DFT results

Crystal; Space group; System; Method; Remark; Result; lab value
PtIrZr2Si2; Pmn21; -; optB88-vdW; -; DOS within ~0.4 eV of E_F 0.488 states/eV per atom; -
ZrVS4; Pc; Br substituting for S (site 3 of 4), 1 in 16; PBEsol+DMFT; -; "largest long-lived d-shell local moment in the paramagnetic state 1.517 μB; largest instantaneous d-shell moment m_inst 2.156 μB"; -
Y6SbTe3S2; C2/m; (010) facet, 12.3 Å thin film; HSE06; doubtful: it includes the strain energy of another functional's geometry; γ_surf 0.93 J m-2; -
ZnPS3; P-1; free-standing 2D crystal, 2-layer stack; rVV10; -; cleavage energy 0.33 J m-2; -
AsP; P3m1; free-standing 2D crystal, 2-layer stack; HSE06+D3(BJ); -; theoretical min. direct gap 2.297 eV; bulk P0.5As0.5 (alloy, Cmce): band gap 0.26 eV (absorption edge from polarised infrared reflection)
SnInTi4C2; P-6m2; (11-20) facet, 6.2 Å thin film; r2SCAN; -; DOS within ~0.2 eV of E_F 0.745 states/eV per atom; -
GeAs2; C2/m; -; HSE06; -; mean atomic volume 19.3 Å³/atom; -
Hf2Sn2S3Se5; P3m1; neutral Hf vacancy (next to 6 Se), 36-atom cell; LDA; doubtful; "cell spin magnetic moment 0.094 μB; maximum local spin moment 0.009 μB"; -
HfBi2FeO6; P21/c; -; AM05; doubtful: it includes the strain energy of another functional's geometry; ΔE_f -1.77 eV/atom; -
A15 Fe; -; (001) facet, 5.0 Å thin film; r2SCAN; -; "DOS within ~0.2 eV of E_F 0.701 states/eV per atom; spin polarisation of the electronic states near the Fermi level -65.80 %; maximum local spin moment 3.083 μB"; -
Pd2TiSc; P4/mmm; -; PBEsol; -; mean atomic volume 16.4 Å³/atom; -
ReMn3O6; P21/c; -; r2SCAN; "not the ground state; doubtful: the run may have ended in a false, metastable or unconverged electronic or spin state"; "unit-cell edge length a 5.130 Å; b lattice parameter 5.286 Å; c-axis length 9.042 Å; crystal density 7.348 g/cm3; average nearest-neighbor distance 1.957 Å; smallest interatomic separation 1.904 Å"; a = 5.271 Å (single crystal, 120 K, single-crystal X-ray diffraction, on the paper's own axes)